When LuNbO4 [P2/c, no. 13] (+1.5% (001) biaxial strain) is calculated with SCAN, the calculated Eg is 3.8 eV. When Ni2Cu3Al3 [P-6m2, no. 187] is calculated with revTPSS, the calculated Eg is 0.0 eV. When WVS2Te2 [P3m1] (on the lattice of WMoS2Te2) is calculated with HSE06, the calculated Eg is 0.0 eV. When CaMgF4 [Pmn21, no. 31] is calculated with PBEsol, the calculated Eg is 6.2 eV. When PtHf4C4Sn [P3m1, no. 156] (in the PtTa4C4Sn lattice) is calculated with PBEsol, the calculated Eg is 0.0 eV. We ran PBE+D3 on Sb2S3 [C2/m] and found that its calculated Eg is 0.7 eV. Measurements on Sb2S3 (orthorhombic) find a band gap of 1.7 eV (0 K, approximate). We ran mBJ on ordered Sn0.5Ge0.5O2 [Cmmm, no. 65] (-3% [001] uniaxial strain) and found that its calculated Eg is 3.1 eV. We ran LDA (VWN) on LiCdBi [F-43m] (on the lattice of LiMgBi) and found that its calculated Eg is 0.0 eV. When Ba2ZrSnO6 [P4/mmm, no. 123] (-3% [001] uniaxial strain) is calculated with HSE06@PBE, the calculated Eg is 4.4 eV. In experiments on unstrained BaZr0.5Sn0.5O3 (alloy, Pm-3m), the band gap is 4.2 eV (UV-vis diffuse reflectance at room temperature). We ran LDA on GeF2 [P212121, no. 19] and found that its calculated Eg is 4.0 eV. We ran HSE06@PBE on 10H-ZnS [P63mc, no. 186] and found that its calculated Eg is 3.3 eV. When ZnS (phase not stated) is measured, the band gap is 3.67 eV. When SnHfS3 [Pnma] (-2% uniaxial strain along [010]) is calculated with RPBE, the calculated Eg is 0.9 eV. When LaYSc2O6 [Fm-3m, no. 225] is calculated with PBEsol, the calculated Eg is 2.5 eV. When ordered In0.375Al0.625P [Cm, no. 8] is calculated with PBEsol, the calculated Eg is 1.4 eV. We ran PBEsol on ordered PdSe0.75S1.25 [R3, no. 146] (-1.6% (0001) biaxial strain) and found that its calculated Eg is 0.0 eV. When Ga3P2As [P3m1, no. 156] (under 8 GPa) is calculated with PBE+D3(BJ)+SOC, the calculated Eg is 1.1 eV.